Computed values

Task: estimate the DFT-HSE06 result for Ga2 Pt2 Zn1 (space group P-3m1).
Answer: volume per atom 16.3 Å^3/atom

Q: What does DFT-PBEsol give for Al1 Co2 La2 Si1 (space group P4mm)?
A: The volume per atom is 19.8 Å^3/atom.

Q: What does MACE-MPA-0 (machine-learned potential) give for Pd1 Pt1 Rh1 Zr1 (space group Pmmm)?
A: The volume per atom is 16.3 Å^3/atom.

Task: estimate the DFT-PBEsol result for ordered In0.5Ga0.5As0.25P0.5Sb0.25 (space group P2) (+1% isotropic strain within the (100) plane).
Answer: volume per atom 25.6 Å^3/atom

Q: What does DFT-PBEsol give for Cu3Au-type Ni3In (+1.2% [001] uniaxial strain)?
A: The volume per atom is 12.5 Å^3/atom.

Q: What does r2SCAN+SOC give for Ag1 In1 Sc6 Zn4 (space group I4/mmm)?
A: The volume per atom is 19.4 Å^3/atom.

Task: estimate the DFT-PBEsol result for Sn2SiGe5 (space group Cm) (+2% biaxial strain in the (001) plane).
Answer: volume per atom 25.8 Å^3/atom

Task: estimate the PET-OMat-S (machine-learned potential) result for ordered BaAg3Al0.5Ga1.5 (space group P-6m2).
Answer: volume per atom 22.5 Å^3/atom

Q: What does r2SCAN+rVV10 give for Cu1 In1 Mn2 Te4 (space group I-42m)?
A: The volume per atom is 30.2 Å^3/atom.

Task: estimate the rigid-ion Morse (force field) result for Ge1 Mg2 O4 (space group Fd-3m) (+2% isotropic strain within the (001) plane).
Answer: volume per atom 10.6 Å^3/atom
As measured, unstrained Ge1 Mg2 O4 (Fd-3m) has a volume of 10.01 Å³/atom (diffraction).

Task: estimate the DFT-PBEsol result for As1 Cd1 Ga1 O1 (space group R3m).
Answer: volume per atom 19.3 Å^3/atom

Task: estimate the PET-OMAD-S (machine-learned potential) result for Ca1 F6 Na1 Rb2 (space group Fm-3m) (under 3 GPa pressure).
Answer: volume per atom 16.2 Å^3/atom

Task: estimate the PET-OMAD-S (machine-learned potential) result for C1 Ge2 Sn1 (space group R3m) (+2% isotropic strain within the (0001) plane).
Answer: volume per atom 19.7 Å^3/atom

Q: What does DFT-r2SCAN give for Ag1 Hg2 Lu1 S2 Se2 (space group Cm)?
A: The volume per atom is 27.3 Å^3/atom.

Task: estimate the DFT-r2SCAN result for MoSi (space group Cmcm).
Answer: volume per atom 14.0 Å^3/atom

Q: What does PET-OMat-S (machine-learned potential) give for Co2 Cu1 Y2 (space group Immm)?
A: The volume per atom is 17.7 Å^3/atom.